Q: What does DFT-r2SCAN give for Gd2Ir2Cu in Immm?
A: The Drude plasma frequency is 3.91 eV, the √⟨v_F²⟩ is 4.66 ×10⁵ m/s, the interconnect figure of merit ρλ is 16.5 ×10⁻¹⁶ Ω m², the minimum plasma energy ħω_p is 3.81 eV, the ħω_p (max) is 4.07 eV and the figure of merit ρλ along the optimal transport axis is 14.5 ×10⁻¹⁶ Ω m².

Task: estimate the DFT-r2SCAN result for Ca2CuGa2 in C2/m.
Answer: number of electrons in occupied 3d states per Cu atom 9.7, DOS-weighted average of E − EF over occupied Cu 3d states -3.08 eV, number of electrons in occupied 4s states per Ga atom 1.5, DOS-weighted average of E − EF over occupied Ga 4s states -6.09 eV, number of electrons in occupied 4p states per Ga atom 2.9 and DOS-weighted average of E − EF over occupied Ga 4p states -1.83 eV

Task: estimate the DFT-r2SCAN result for DyWO4Cl in C2/m.
Answer: cell volume per atom 17.3 Å³/atom

Q: What does DFT-r2SCAN give for Sc4RuZnGa2 in R-3m?
A: The resistivity–mean free path product along the worst axis is 23.8 ×10⁻¹⁶ Ω m².

Q: What does DFT-r2SCAN give for SrCuN in Pnma?
A: The cell volume per atom is 17.8 Å³/atom.
In experiments on SrCuN (Pnma), the volume is 17.92 Å³/atom (diffraction).

Q: What does DFT-r2SCAN give for SrMg2PtSi in I4mm?
A: The interband ε2 at 0.5 eV is 17, the interband ε2 at 0.75 eV is 13, the interband ε2 at 1 eV is 14, the interband ε2 at 1.25 eV is 17, the interband ε2 at 1.5 eV is 21 and the interband ε2 at 2 eV is 18.

Task: estimate the DFT-r2SCAN result for SrCu6Sb2 in P4/mmm.
Answer: spectral width of the hyperbolic regime 0.00 eV and mean imaginary part of the interband dielectric function from 800 to 2500 nm 25

Task: estimate the r2SCAN+U result for Cs2Cu3NiF10 in P-1.
Answer: CBM effective mass 5.90 m₀